At the r²SCAN level, Ba8Sr4Au3 (P-3m1, No. 164) shows a formation energy of -0.32 eV per atom. At the HSE level, LiCaBO3 (P-6, No. 174) shows a calculated band gap of 6.11 eV. According to HSE, La3SbO4Cl4 (Pmm2, No. 25) has a calculated least direct gap of 4.88 eV, a density of 5.32 g/cm³ and an energy above competing phases of -8 meV/atom. According to r²SCAN, NaRa2IO6 (Fm-3m) has an energy to give off O2 of 3.15 eV per molecule and a mass that the first step gives off as O2 of 9.2 %. At the r²SCAN level, K2CuSb (Cmcm, No. 63) shows a volume of 32.5 Å³ per atom. According to r²SCAN, Lu4IrAu3 (Pmm2, No. 25) (non-spin-polarized) has a shear modulus of 34 GPa and a Young's modulus of 92 GPa. According to r²SCAN, CaZrTiO5 (Pmn21, No. 31) has a bulk modulus of 38 GPa. At the GGA-PBEsol level, ScCrF5 (C2/m, No. 12) shows a formation energy of -3.16 eV per atom. At the HSE level, MgCoH3 (R-3c, No. 167) shows a band gap by HSE06 of 3.53 eV. At the GGA-PBE level, Zr3BeB5 (P-62m, No. 189) shows a formation energy of -0.90 eV per atom. At the HSE level, BiI3 (P63/mcm, No. 193) shows a calculated least direct gap of 3.42 eV. As measured, BiI3 (R-3) has a smallest direct gap of 1.96 eV (single crystal, spectroscopic ellipsometry). At the r²SCAN+rVV10 level, CoS (P4/nmm, No. 129) shows a volume of 15.7 Å³ per atom. In experiments on CoS (P63/mmc), the volume is 12.66 Å³/atom (diffraction). According to r²SCAN, La2Ti2O5Te2 (I4/mmm, No. 139) has a density of 5.49 g/cm³, a cohesive energy of 6.15 eV/atom and a states at Fermi level of 0.156 per eV per atom. At the GGA-PBE level, UGeN (Cmcm, No. 63) shows a largest atomic moment of 0.95 μB, a magnetisation of 0.27 T, a size of the spin polarisation at Fermi level of 79 % and a lead of parallel spins over the best other order of 11 meV per magnetic atom. According to r²SCAN+D4, tetragonal antiperovskite Li2(OH)Cl has a formation energy of -1.84 eV per atom. At the r²SCAN level, SrV2O6 (Cmc21, No. 36) shows a volume of 15.3 Å³ per atom. Measurements on SrV2O6 (Pnma) find a volume of 12.49 Å³/atom (diffraction). At the r²SCAN+U level, Ag3Mn2F7 (Cm) shows a largest atomic moment of 4.20 μB, a magnetisation of 0.00 T and a lead of parallel spins over the best other order of -4 meV per magnetic atom. According to r²SCAN+D4, NbSiSeBr7 (C2, No. 5) has a density of 3.98 g/cm³ and an energy above competing phases of 31 meV/atom. At the r²SCAN+rVV10 level, Ti3Se3SBr4 (Pm, No. 6) shows a calculated band gap of 0.28 eV. At the r²SCAN level, Mo4SiP3 (P-6m2, No. 187) shows a shear modulus of 132 GPa and a Young's modulus of 330 GPa. At the r²SCAN+rVV10 level, monoclinic Na3YCl6 shows a density of 2.53 g/cm³, an energy above competing phases of 5 meV/atom and a cohesive energy of 3.93 eV/atom. At the r²SCAN+rVV10 level, ordered GdBr0.5Cl1.5 (P-3m1, No. 164) shows a formation energy of -2.31 eV per atom. According to r²SCAN, YZrMn4 (F-43m, No. 216) has a formation energy of -0.06 eV per atom. At the r²SCAN+U level, MnSeO3 (R3c, No. 161) shows a formation energy of -1.34 eV per atom. Measurements on MnSeO3 (amorphous) find a formation enthalpy of -165.9 kcal/mol (298 K, solution calorimetry).